{"compound": "cubic WPbO4", "space_group": "P2_13", "method": "HSE06", "calculated minimum vertical band gap [eV]": 5.710, "lab value": "WPbO4 (scheelite, I41/a): band gap = 3.9 eV"}
{"compound": "Kr", "space_group": "Fm-3m", "system": "at 1.5 GPa", "method": "rVV10", "calculated minimum vertical band gap [eV]": 6.907, "lab value": "Kr (solid, Fm-3m) at ambient pressure: band gap = 11.6 eV (single crystal)"}
{"compound": "monoclinic C6H4INO", "space_group": "P2_1", "method": "GW (G0W0 from r²SCAN)", "calculated minimum vertical band gap [eV]": 2.129}
{"compound": "hexagonal RbHgNO3Cl2", "space_group": "P6_3/mmc", "method": "CAM-B3LYP", "calculated minimum vertical band gap [eV]": 8.387}
{"compound": "rhombohedral KNaBeGeCl6", "space_group": "R3", "system": "+2% biaxial (0001) strain at constant perpendicular cell length", "method": "DD-r²SCANH", "calculated minimum vertical band gap [eV]": 7.263}
{"compound": "monoclinic C5H5ClIAs", "space_group": "P2_1/m", "system": "at 2 GPa", "method": "HSE06+D3(BJ)", "calculated minimum vertical band gap [eV]": 3.043}
{"compound": "hcp Ar", "system": "at 2 GPa", "method": "HISS", "calculated minimum vertical band gap [eV]": 11.53, "mh* (harmonic average over directions) [mₑ]": 2.133, "lab value": "Ar (fcc, Fm-3m) at ambient pressure: band gap = 14.15 eV"}
{"compound": "monoclinic C7H8N4Se", "space_group": "P2_1", "method": "HSE06+D3(BJ)", "calculated minimum vertical band gap [eV]": 3.295, "mh* (harmonic average over directions) [mₑ]": 4.071}
{"compound": "C12H12CrO6", "space_group": "R3", "system": "at 1 GPa", "method": "rVV10", "calculated minimum vertical band gap [eV]": 3.150}
{"compound": "monoclinic RbUO3Cl", "space_group": "P2_1/m", "system": "uniaxial [100] strain of +3%, laterally clamped", "method": "SOGGA11-X", "calculated minimum vertical band gap [eV]": 6.241}
{"compound": "monoclinic Sn3TiSSe7", "space_group": "Cm", "method": "GW (G0W0 from r²SCAN)", "calculated minimum vertical band gap [eV]": 1.179}
{"compound": "tetragonal Ga4Si2TeSe", "space_group": "I-4", "method": "WC", "calculated minimum vertical band gap [eV]": 0.705}
{"compound": "monoclinic Ca4PbSeI2", "space_group": "P2/m", "method": "HSE06", "calculated minimum vertical band gap [eV]": 0.458}
{"compound": "MgCdZn4Te6", "space_group": "P3m1", "method": "RS-DDH", "calculated minimum vertical band gap [eV]": 1.859}
{"compound": "orthorhombic Ge2SnSiO8", "space_group": "Pmmm", "system": "uniaxial [001] strain of +2%, laterally clamped", "method": "evGW0@PBEsol", "calculated minimum vertical band gap [eV]": 3.829}
{"compound": "orthorhombic SrTiO3", "space_group": "Amm2", "method": "PBEsol", "calculated minimum vertical band gap [eV]": 2.304, "lab value": "SrTiO3 (Pm-3m): smallest direct gap = 3.85 eV (spectroscopic ellipsometry at room temperature)"}